First-principles data

Formula	Symmetry	System	Functional	Remark	Result	measured
(0 0 1) Ni2Cu3 surface	No. 12	11.8 Å thick film	r2SCAN	-	calculated band-gap energy 0.0 eV	-
(1 1 0) LaIr2As2 surface	No. 129	4.3 Å thick film	PBE	-	surface energy σ 0.8 J/m²	-
W12PS11Se12	-	atomically thin sheet	PBEsol	doubtful	VBM depth below vacuum 5.1 eV	-
BaSr3F4Cl4	I4mm	-	SevenNet-l3i5 (machine-learned potential)	-	transverse wave speed cT in a polycrystalline solid 2.224 km/s; θD^el 266.3 K	-
K4AgAuSb2	No. 12	-	HSE06	-	calculated band-gap energy 1.6 eV	-
PdTaNbS6	-	neutral V(S) (site 5 of 6) in a sheet, 27-atom supercell, referenced to the pure elements	PET-OMat-S (machine-learned potential)	-	formation energy E_f 1.3 eV	-
rock-salt lanthanum monosulfide	-	-	PBE	-	calculated band-gap energy 0.0 eV	band gap = 0 eV (a metal, no gap)
HfMnGe	No. 189	-	r2SCAN	-	magnetization M 0.9 μB/atom	-
Au2O3 (gold(III) oxide)	No. 43	neutral V(O) (2-fold site), 30-atom host supercell, Au-rich regime	PBEsol	-	formation energy E_f 0.7 eV	-
Ti3Ta3C4N2	No. 99	neutral V(C) (site 3 of 4), 48 atoms/cell	LDA	-	density of states within about 0.4 eV of the Fermi energy 0.374 states/eV per atom	-
geikielite (MgTiO3)	R-3	(0001) surface, 4.6 Å film	PBEsol	-	electron affinity 1.5 eV	-
(1 1 0) ordered NiGe0.5Si0.5 surface	No. 25	4.6 Å thick film	LDA	-	vacuum work function 4.9 eV	-
ordered In0.25Ga0.75Se	No. 156	neutral V(Se) (site 2 of 4), 32-atom supercell, referenced to the pure elements	PBE+D3(BJ)	-	formation energy E_f 3.0 eV	-
(1 1 0) NiCu surface	No. 12	4.8 Å thick film	PBE	-	mean nearest-neighbor separation 2.407 Å; slab thickness between the outermost nuclei 3.823 Å; shortest interatomic distance 2.365 Å	-
orthorhombic MgSiN2	Pna21	(100) surface, 13.3 Å film	HSE06@PBE	-	electron affinity 2.2 eV	-
Hf4CN2	I4/mmm	(100) surface, 6.7 Å film	LDA	-	surface energy σ 2.0 J/m²	-
(0001) dhcp cobalt surface	-	6.0 Å thick film	r2SCAN	doubtful: it includes the strain energy of another functional's geometry	surface energy σ 2.3 J/m²	Co (Fm-3m): mean surface energy = 2.282 J/m² (high temperature, near melting point)
cubic scandium nitride	-	neutral V(N), 54-atom host supercell, Sc-rich regime	PET-OMat-S (machine-learned potential)	-	formation energy E_f -0.6 eV	-
Ta3Hf2C5	No. 8	-	MACE-MPA-0 (machine-learned potential)	-	isotropic shear modulus μ (Hill approximation) 49.66 GPa; Young's modulus (Voigt–Reuss–Hill average) 139.3 GPa; maximum zone-centre vibrational frequency of the computational cell 574.1 cm^-1; VRH Poisson's ratio 0.402; polycrystalline longitudinal sound velocity 4.842 km/s; transverse wave speed cT in a polycrystalline solid 1.957 km/s	-
2H-tantalum disulfide	-	atomically thin sheet, 3-layer stack	PBE+D3(BJ)	-	vacuum work function 6.0 eV	TaS2 (P63/mmc): work function = 5.6 eV
Mg3Sn	-	(0001)-oriented film, around 13 angstroms thick, outermost magnesium swapped out for cadmium	PBEsol	-	density of states within about 0.2 eV of the Fermi energy 0.335 states/eV per atom	-
(0 0 1) monoclinic InGaO3 surface	-	11.9 Å thick film	r2SCAN	-	VBM depth below vacuum 6.8 eV	-
ordered Mg0.5Cd0.5S0.5Se0.5	No. 156	neutral Mg(Cd), 36 atoms/cell	PBE	-	calculated largest spacing between adjacent energy levels near the Fermi level 1.493 eV; calculated energy gap between occupied and unoccupied states 1.493 eV	-
ordered Hf0.5Zr0.5C	No. 59	neutral V(C) (next to 2 Hf and 4 Zr), 32-atom supercell, referenced to the pure elements	PBEsol	-	formation energy E_f 1.2 eV	-
SnSeS	No. 1	-	HSE06@PBE	-	calculated min. direct gap 1.666 eV	-
(0 1 0) In2GaP2As surface	No. 44	12.2 Å thick film	r2SCAN	-	electron affinity 3.8 eV	-
(0001) Cu3Sn surface	No. 194	10.8 Å thick film	WC	-	density of states within about 0.2 eV of the Fermi energy 0.396 states/eV per atom	-
Pt (platinum)	No. 139	neutral V(Pt), biaxially strained by -1% in the (001) plane, supercell of 27 atoms, pure-element chemical potentials	SevenNet-l3i5 (machine-learned potential)	-	formation energy E_f 0.6 eV	Pt (fcc, Fm-3m): vacancy formation energy = 1.51 eV (monovacancy, quenching)
ordered Si0.125Ge0.875	No. 215	neutral V(Ge) (next to 4 Ge), 32 atoms/cell	PBE	-	calculated energy gap between occupied and unoccupied states 0.000 eV	-
MgCdSn2O6	R3	In substituting for Sn (site 2 of 2), 25% In	PBEsol	-	calculated energy gap between occupied and unoccupied states 0.000 eV	-
Os3RuP8	No. 12	-	PBEsol	-	E_f -0.6 eV atom⁻¹	-
(0 0 1) AgCuF4 surface	No. 14	11.4 Å thick film	PBE	-	electron affinity 6.9 eV	-